{"formula": "HfNi12Ga3", "sg": "P4/mmm", "xc": "r2SCAN", "remark": "doubtful", "mean atomic volume [Å^3/atom]": 11}
{"formula": "t-ZrO2", "xc": "PBE", "mean atomic volume [Å^3/atom]": 12, "experimental value": "volume 11.16 Å³/atom (diffraction)"}
{"formula": "MgCdZn2Te4", "sg": "Pm", "case": "biaxially strained by -2.25% in the (001) plane", "xc": "PBE", "mean atomic volume [Å^3/atom]": 31}
{"formula": "W3Mo4", "sg": "R3m", "case": "uniaxial [0001] strain of +1.5%", "xc": "PW91", "N(E) within ~0.2 eV of EF [states/eV per atom]": 0.535}
{"formula": "Ga2O3", "sg": "R-3", "xc": "GFN1-xTB (tight binding)", "E − E(C2/m) [meV atom⁻¹]": 154.6}
{"formula": "Zn5Ga", "sg": "P-6m2", "case": "uniaxial [1-100] strain of -4.5%", "xc": "WC", "remark": "doubtful: the k-mesh, or the interpolation on it, may be too coarse", "N(E) within ~0.2 eV of EF [states/eV per atom]": 0.251}
{"formula": "Sc3InN4", "sg": "C2/m", "case": "+1.5% biaxial strain in the (001) plane", "xc": "PBE", "mean atomic volume [Å^3/atom]": 12}
{"formula": "Zr5C2P3", "sg": "R-3m", "xc": "LDA", "mean atomic volume [Å^3/atom]": 15}
{"formula": "GaP", "sg": "Fmm2", "xc": "rev-vdW-DF2", "remark": "doubtful: the gap is so narrow that the bands may be crossed or inverted", "computed lowest direct bandgap [eV]": 1.038, "experimental value": "GaP (zincblende, F-43m): smallest direct gap 2.78 eV (300 K, at zone centre)"}
{"formula": "Tl2BiAsSnS6", "sg": "P3", "case": "on the lattice of K2BiAsSnS6", "xc": "r2SCAN", "hole eff. mass (directional harmonic avg.) [mₑ]": 1.119}
{"formula": "fluorite-type PtAl2", "sg": "Fm-3m", "case": "biaxially strained by +2% in the (001) plane", "xc": "MEAM (force field)", "energy difference ΔE with respect to the unstrained lattice [meV atom⁻¹]": -3.971, "average in-plane stress (σxx + σyy)/2 (tensile > 0) [GPa]": -0.596}
{"formula": "InCuO", "sg": "P4222", "xc": "MACE-MPA-0 (machine-learned potential)", "heat of formation [eV atom⁻¹]": -0.5}
{"formula": "MgZnNF", "sg": "P-6m2", "xc": "revTPSS", "computed E_gap [eV]": 0.0}
{"formula": "Mg4TeSeS2", "sg": "Cm", "xc": "revPBE", "bulk modulus B [GPa]": 42}
{"formula": "NaLiTa2O6", "sg": "R32", "xc": "HSE06", "computed lowest direct bandgap [eV]": 4.496}
{"formula": "CsMgBi", "sg": "P4/nmm", "xc": "GW (G₀W₀@PBE)", "computed E_gap [eV]": 1.0}
{"formula": "Ba2NiCl4I2", "sg": "I4/mmm", "xc": "SCAN", "net spin moment [μ_B/atom]": 0.2}
{"formula": "Sc2AgSn", "sg": "F-43m", "xc": "PBE", "N(E) within ~0.2 eV of EF [states/eV per atom]": 1.703, "average band velocity magnitude at EF [10⁵ m/s]": 1.418, "Drude plasma energy ħω_p averaged over directions [eV]": 2.614, "orientationally averaged ρλ figure of merit [10⁻¹⁶ Ω m²]": 15.28}
{"formula": "Fe2N3", "sg": "P-3m1", "xc": "PET-OMat-S (machine-learned potential)", "bulk modulus B [GPa]": 292}
{"formula": "CrSe", "sg": "P63/mmc", "xc": "HSE06", "remark": "not the ground state", "highest spin moment of any atom [μB]": 3.809, "experimental value": "ordered moment 2.9 μB (powder, for Cr, in the basal plane, neutron diffraction)"}
{"formula": "CsCl-type ZrRu", "case": "at a pressure of 2 GPa", "xc": "PBEsol", "N(E) within ~0.2 eV of EF [states/eV per atom]": 0.297, "melting temperature [K]": 2390, "experimental value": "ZrRu (CsCl type, Pm-3m) at ambient pressure: melting point 2100 °C"}
{"formula": "ordered NbAs0.75P0.25", "sg": "C2", "xc": "r2SCAN", "a-axis lattice constant [Å]": 4.848, "lattice parameter b [Å]": 11.67, "lattice constant c [Å]": 4.850, "ρ_calc [g cm⁻³]": 7.594, "average distance from each atom to its closest neighbor [Å]": 2.585, "angle between the a and c axes of the conventional cell [deg]": 90.24}
{"formula": "GeTiN2", "sg": "R-3m", "case": "at 15 GPa", "xc": "PBE", "computed E_gap [eV]": 0.0}
{"formula": "Ti2MoFe", "sg": "P2/m", "case": "uniaxial [001] strain of +2%", "xc": "PBE", "maximum distance from Mo to its first-shell neighbors [Å]": 3.123, "average transverse strain [%]": -0.599}